Simulation summary

Formula & Symmetry & measured & Functional & Bulk modulus [GPa] \\
\hline
alpha-quartz silicon(IV) oxide & #152 & bulk modulus = 38.3 GPa (single crystal, Hill average of measured single-crystal constants) & r2SCAN meta-GGA & 38 \\
SnC$_{7}$ & #215 & - & PET-OMAD-S (machine-learned potential) & 274 \\
ordered PbSe$_{0.25}$Te$_{0.75}$ & #123 & - & DFT (PBE) & 41 \\
NbN & I41md & NbN (hexagonal epsilon, P63/mmc): bulk modulus = 373 GPa (ceramic, 300 K, ultrasonic measurements) & MACE-MPA-0 (machine-learned potential) & 355 \\
ordered W$_{0.75}$Mo$_{0.25}$O$_{3}$ & #8 & - & CHGNet 0.3.0 (machine-learned potential) & 143 \\
SrEuSeTe & #160 & - & MACE-MPA-0 (machine-learned potential) & 39 \\
ordered PbGe$_{0.5}$Si$_{0.5}$O$_{4}$ & #12 & - & SevenNet-l3i5 (machine-learned potential) & 147 \\
Co$_{2}$W$_{2}$Ta & #139 & - & MACE-MPA-0 (machine-learned potential) & 253 \\
Ca$_{2}$BaPAs & #99 & - & DFT (PBE) & 28 \\
Ni$_{3}$Co$_{3}$Fe$_{2}$ & #99 & - & MACE-MPA-0 (machine-learned potential) & 178 \\
InP & P-6m2 & InP (zincblende, F-43m): bulk modulus = 72.3 GPa & PET-OMAD-S (machine-learned potential) & 70 \\
CsCl-type LiHg & Pm-3m & - & DFT (PBEsol) & 41 \\
Ga$_{2}$InP$_{3}$ & #44 & - & GFN1-xTB (tight binding) & 72 \\
MoSc$_{3}$N & #221 & - & DFT (PBEsol) & 129 \\
scandium orthoaluminate (ScAlO$_{3}$) & #127 & ScAlO3 (orthorhombic perovskite, Pnma): bulk modulus = 232 GPa (298 K) & MACE-MPA-0 (machine-learned potential) & 204 \\
boron monophosphide (BP) & #187 & BP (F-43m): bulk modulus = 172 GPa & DFT-LDA & 73 \\